* CsBe2UF8 in R32: r2SCAN+U volume 17 Å³ per atom
* AgMgNiF$_{6}$ in #15: r2SCAN+U volume 12 Å³ per atom
* LaRh$_{2}$Ga$_{9}$ in #191: DFT (r2SCAN) volume 18 Å³ per atom
* L21 Co$_{2}$VSi: DFT (r2SCAN) volume 11 Å³ per atom
* KBa$_{2}$Cr$_{2}$F$_{11}$ in #139: r2SCAN+U volume 16 Å³ per atom
* ZrCoNiIn in #216: DFT (r2SCAN) volume 16 Å³ per atom
* RbPuS$_{4}$ in #125: DFT (r2SCAN) volume 25 Å³ per atom
* Sr$_{2}$HgUS$_{5}$ in #36: r2SCAN+rVV10 volume 25 Å³ per atom
* Au5In in R32: DFT (r2SCAN) volume 18 Å³ per atom
* Sc$_{6}$MnAl$_{2}$ in #189: DFT (r2SCAN) volume 22 Å³ per atom
* K$_{2}$HoNpO$_{6}$ in #225: DFT (r2SCAN) volume 15 Å³ per atom
* FeNi$_{3}$Pd$_{6}$ in #11: DFT (r2SCAN) volume 14 Å³ per atom
* Ca$_{4}$Zn$_{2}$In in #166: DFT (r2SCAN) volume 29 Å³ per atom
* Rb$_{4}$NaNp$_{3}$Se$_{8}$ in #166: r2SCAN+rVV10 volume 31 Å³ per atom
* NbFe4Zn in F-43m: DFT (r2SCAN) volume 13 Å³ per atom
* CuNiCrO$_{4}$ in #74: r2SCAN+U volume 10 Å³ per atom
* KO$_{2}$ in #15: DFT (r2SCAN) volume 19 Å³ per atom; vs experiment: KO2 (I4/mmm): volume 18.16 Å³/atom (diffraction)
* CdAl$_{2}$Se$_{4}$ in #227: DFT (r2SCAN) volume 23 Å³ per atom; vs experiment: CdAl2Se4 (I-4): volume 25.20 Å³/atom (diffraction)
* TiV$_{2}$Ru in #71: DFT (r2SCAN) volume 14 Å³ per atom
* Si2PoSe3 in Cm: r2SCAN+rVV10 volume 31 Å³ per atom
* HfZrSbAs in #186: DFT (r2SCAN) volume 22 Å³ per atom
* HfNi$_{2}$B$_{2}$ in #139: DFT (r2SCAN) volume 10 Å³ per atom
* CsTlCrCl$_{6}$ in #149: r2SCAN+U+rVV10 volume 33 Å³ per atom
* CrNi$_{15}$Cu$_{4}$ in #123: DFT (r2SCAN) volume 11 Å³ per atom
* Pd2Zn in P2/m: DFT (r2SCAN) volume 14 Å³ per atom
* C13H9N2O3ReS in #2: r2SCAN+rVV10 volume 11 Å³ per atom
* LaInB$_{12}$ in #225: DFT (r2SCAN) volume 11 Å³ per atom
* Sr$_{2}$NiIr$_{3}$Ge$_{4}$ in #115: DFT (r2SCAN) volume 19 Å³ per atom
* Cu$_{14}$InGa in #123: DFT (r2SCAN) volume 12 Å³ per atom
* C4H4BrN2O3Rb in P21/c: r2SCAN+rVV10 volume 13 Å³ per atom; vs experiment: volume 13.48 Å³/atom (293 K, diffraction)
* NiNb3(PO4)6 in P1: r2SCAN+U volume 14 Å³ per atom
* Sc$_{6}$RhSe$_{2}$ in #189: DFT (r2SCAN) volume 20 Å³ per atom